First-principles data

| Compound | Symmetry | Case | Theory | Remark | Magnetic moment per atom [μB per atom] | measured |
|---|---|---|---|---|---|---|
| orthorhombic FeCo2Ni | No. 25 | - | DFT (PBEsol) | - | 1.55 | - |
| hexagonal RhCo3 | No. 187 | external pressure of 20 GPa | DFT (PBE) | - | 0.00 | - |
| LiNbO3-type FeTiO3 | - | - | SCAN | - | 0.00 | - |
| tetragonal Ba2FeNbO6 | No. 123 | +1.2% axial strain in the [001] direction | DFT (r2SCAN) | not the ground state | 0.47 | - |
| cubic CuGa2O4 | No. 227 | - | revPBE | not the ground state | 0.00 | - |
| monoclinic AgCd2FeO4 | No. 10 | - | SCAN | - | 0.61 | - |
| full-Heusler Ni2FeSi | - | - | DFT (PBEsol) | - | 0.75 | - |
| tetragonal AgFeCrF6 | No. 102 | - | DFT (r2SCAN) | - | 0.78 | - |
| tetragonal Gd2CuO4 | No. 139 | -1.5% [110] uniaxial strain, lateral dimensions fixed | DFT (PBEsol) | - | 2.00 | - |
| monoclinic KTl2NiF6 | No. 12 | - | PBE+U | - | 0.30 | - |
| trigonal Li2MnN2 | No. 164 | -0.75% axial strain in the [1-100] direction | hybrid DFT (HSE06) | - | 0.60 | - |
| MnCoPdNi | Pmm2 | -2% biaxial strain in the (001) plane | WC | - | 1.56 | - |
| orthorhombic PtPdNi2 | No. 47 | - | WC | - | 0.54 | - |
| VPtTe4 | P2/m | - | DFT (PBE) | - | 0.28 | - |
| monoclinic MnRhB2P2 | No. 6 | - | optB88-vdW | - | 0.32 | - |
| CoPt2Ni | Cmmm | +1.5% biaxial strain in the (100) plane | DFT (PBEsol) | not the ground state | 0.00 | - |
| orthorhombic MnCu3 | No. 65 | +1.5% [010] uniaxial strain, lateral dimensions fixed | DFT (PBEsol) | not the ground state | 0.89 | - |
| orthorhombic ordered MnGa0.5Al0.5 | No. 47 | AFM, alternating (001) planes | RPBE | - | 0.00 | - |
| hexagonal CsK2Co2F9 | No. 194 | - | DFT (r2SCAN) | - | 0.57 | - |
| tetragonal Mn2Ni | No. 129 | - | DFT (PBEsol) | - | 0.30 | - |
| La3Sb3V2O14 | P1 | - | PBE+U | - | 0.00 | - |
| NiFe | Pm-3m | - | DFT (r2SCAN) | - | 1.92 | NiFe (alloy, Fm-3m): saturation moment per atom = 1.64 μB (magnetic induction) |
| hexagonal CoNi2Cu | No. 187 | - | WC | - | 0.69 | - |
| cubic FeCoNi2 | No. 216 | external pressure of 9 GPa | TPSS | - | 1.39 | - |